Computed values

Formula & Space group & Theory & Remark & Result & measured \\
\hline
SmTbMn$_{2}$O$_{6}$ & Pmc2$_{1}$, #26 & HSE06 & 4f levels left out & band gap narrowing due to parallel spin alignment (HSE06) 0.85 eV; HSE06 band gap in the ferromagnetic state 1.75 eV & - \\
Pb$_{2}$CdF$_{6}$ & Immm, #71 & PBE0 & - & magnetic moment per atom 0.00 Bohr magnetons per atom & - \\
YCo$_{4}$B$_{4}$ & P4$_{2}$/nmc, #137 & r²SCAN & - & maximum local moment m$_{max}$ 0.68 μB; magnetization 0.34 T; absolute spin polarisation at the Fermi level 51 %; energy change from FM to the most stable non-FM ordering 7.7 meV per magnetic atom & - \\
hexagonal La$_{2}$O$_{2}$S & - & r²SCAN & - & volumetric mass density 5.72 g/cm³; cohesive energy per atom 6.76 eV/atom & density 5.81 g/cm³ (hexagonal) \\
SbSCl$_{9}$ & R$\bar{3}$m, #166 & r2SCAN+D4 & - & volumetric mass density 2.64 g/cm³; ΔE vs. competing phases -43 meV per atom & - \\
TlCuSe & P4/nmm, #129 & r2SCAN+rVV10 & - & shear modulus of elasticity 7 GPa; Young's modulus (Y) 21 GPa & - \\
Mn4FeRh & P4/mmm & r²SCAN & the magnetic order is undecided & maximum local moment m$_{max}$ 3.83 μB; magnetization 0.33 T; absolute spin polarisation at the Fermi level 7 %; energy change from FM to the most stable non-FM ordering -218.5 meV per magnetic atom & - \\
Cs$_{3}$Au$_{3}$As$_{2}$ & Cmcm, #63 & r²SCAN & - & volumetric mass density 6.71 g/cm³; ΔE vs. competing phases 8 meV per atom; cohesive energy per atom 2.86 eV/atom & - \\
Fe2WSi & Fm-3m & r²SCAN & - & volumetric mass density 11.10 g/cm³; cohesive energy per atom 5.51 eV/atom; density of states at the Fermi level 0.35 per eV per atom & - \\
AcAl$_{2}$Si$_{2}$ & I4/mmm, #139 & r²SCAN & - & formation energy per atom -0.36 eV/atom & - \\
K$_{2}$NiMnF$_{6}$ & I4/mmm, #139 & r2SCAN+U & - & maximum local moment m$_{max}$ 4.20 μB; magnetization 0.00 T; energy change from FM to the most stable non-FM ordering -59 meV per magnetic atom & - \\
rock-salt MnN & Fm$\bar{3}$m, #225 & r²SCAN & - & maximum local moment m$_{max}$ 3.30 μB; magnetization 0.00 T; absolute spin polarisation at the Fermi level 0.0 %; energy change from FM to the most stable non-FM ordering -121.2 meV per magnetic atom & MnN (theta-MnN, tetragonally distorted NaCl type, I4/mmm): ordered moment 3.3 μB (for Mn, 300 K, neutron powder diffraction) \\